DFT results

compound & space group & case & functional & remark & εs & lab value \\
\hline
strontium scandium oxide Sr₃Sc₂O₆ & I4/mmm & (001) biaxial strain, ε∥ = +2.4%, ε⊥ = 0 & r²SCAN & - & 41.8 & - \\
GeO₃Zn ilmenite & - & +1.2% isotropic strain within the (0001) plane & GGA-PBEsol & - & 16.2 & - \\
cesium yttrium indium bromide CsYIn₂Br₆ & R3 & - & GGA-PBEsol & - & 11.1 & - \\
scandium zinc aluminum oxide ScZn₃AlO₆ & R3m & - & GGA-PBEsol & - & 12.2 & - \\
CMgN₂ & P6₃/mmc & - & GGA-PBEsol & - & 8.4 & - \\
CaF2 & Fm-3m & -1% uniaxial strain along [110] & GGA-PBEsol & - & 8.0 & unstrained CaF2 (fluorite, Fm-3m): static permittivity 6.483 (15 K, TE011 dielectric resonator) \\
GeO₈Si₂Ti & Immm & (001) biaxial strain, ε∥ = +1.6%, ε⊥ = 0 & r2SCAN+D3(BJ) & - & 22.0 & - \\
zincblende BeSe & F4̄3m & - & r2SCAN+D3(BJ) & - & 7.4 & - \\
zinc aluminum tin nitride ZnAl₂SnN₄ & I4̄ & - & r2SCAN+D3(BJ) & - & 9.5 & - \\
F₆LiP & Fm3̄m & - & GGA-PBEsol & - & 5.3 & - \\
Br₂HfI₄Na₂ & C2/m & - & GGA-PBEsol & - & 9.6 & - \\
BaZrN2 & P4/nmm & at 8 GPa & GGA-PBEsol & doubtful & 29.5 & - \\
B₂BiKO₆ & R3̄ & - & GGA-PBEsol & - & 8.6 & - \\
fergusonite LaNbO₄ & - & uniaxial [001] strain of -0.8% & GGA-PBEsol & - & 23.5 & unstrained LaNbO4 (C2/c): static permittivity 19.3 (ceramic, at microwave frequency) \\
scandium gallium zinc oxide ScGaZnO₄ & R3m & (0001) biaxial strain, ε∥ = +1.5%, ε⊥ = 0 & GGA-PBEsol & - & 17.7 & - \\
magnesium sulfide MgS & R3m & - & r²SCAN & - & 6.3 & MgS (rock salt, Fm-3m): static permittivity 11 \\
Br₂ClF₆K₃ & C2/m & - & GGA-PBEsol & - & 5.7 & - \\
hexagonal β-CCuNS & - & - & r²SCAN & - & 5.3 & - \\
In3Ga3AlP7 & R3m & - & GGA-PBEsol & doubtful & 13.1 & - \\
Be2Si2As3P & C2 & - & GGA-PBEsol & doubtful & 11.6 & - \\
Be2STe & I-42d & - & r²SCAN & - & 8.1 & - \\
Mg3Te2S & Cc & at 0.5 GPa & r²SCAN & - & 7.2 & - \\
Au2AsPS8 & C2 & - & GGA-PBEsol & doubtful & 12.1 & - \\
Sr2SiO4 & I4/mmm & - & GGA-PBEsol & - & 16.1 & - \\
BiOSbSr₄ & I4mm & - & GGA-PBEsol & doubtful: two programs disagree under PBEsol & 20.2 & - \\
BiGaO3 & Cm & - & GGA-PBEsol & - & 51.9 & - \\
S₂Se₃TeZn₆ & P1 & uniaxial [001] strain of -1.5% & GGA-PBEsol & - & 10.2 & - \\
Rb3KS2 & P-4m2 & - & BLYP & - & 7.0 & - \\
CsH₆InLiRb & P3m1 & - & r²SCAN & - & 9.8 & - \\
CsSbTe₂ & R3̄m & - & GGA-PBEsol & doubtful & 34.8 & - \\
SrMgO2 & P4/nmm & - & AM05 & - & 23.5 & - \\
ordered LiTlS₀.₅Te₁.₅ & C2 & - & r²SCAN & doubtful & 13.9 & - \\